{"compound": "Li2B2O4(OH)4", "space_group": "P21/c", "method": "r²SCAN+rVV10", "formation energy [eV/atom]": -1.6}
{"compound": "lithium strontium tin selenide (Li2SrSnSe4)", "space_group": "I-42m", "method": "the RPA on the volume (on r²SCAN's orbitals)", "volume by the RPA [Å³ per atom]": 25.06}
{"compound": "VNiGa intermetallic", "space_group": "P63/mmc", "method": "DFT (PBEsol)", "formation energy [eV/atom]": -0.3}
{"compound": "B2CCe", "space_group": "R-3m", "system": "NSP calculation", "method": "r2SCAN meta-GGA", "volume [Å³/atom]": 12, "lab value": "B2CCe (R-3m): volume 11.85 Å³/atom (diffraction)"}
{"compound": "F6MnSi", "space_group": "R-3", "method": "r²SCAN+U, Reuss's bound at 300 K", "Reuss bulk modulus at 300 K by r2SCAN+U [GPa]": 18.6}
{"compound": "yttrium scandium oxide (YSc3O)", "space_group": "P21/c", "method": "r2SCAN meta-GGA", "density [g/cm³]": 3.85, "energy above competing phases [meV/atom]": 79, "cohesive energy [eV/atom]": 5.02, "states at Fermi level [per eV per atom]": 0.64}
{"compound": "Ag2BaSiTe4", "space_group": "I222", "method": "HSE06 hybrid DFT", "theoretical least direct gap [eV]": 0.18, "theoretical band gap with spin-orbit coupling [eV]": 0.27}
{"compound": "Fe13Ge2", "space_group": "P-1", "method": "DFT (PBEsol)", "shear modulus [GPa]": 88, "Young's modulus [GPa]": 231}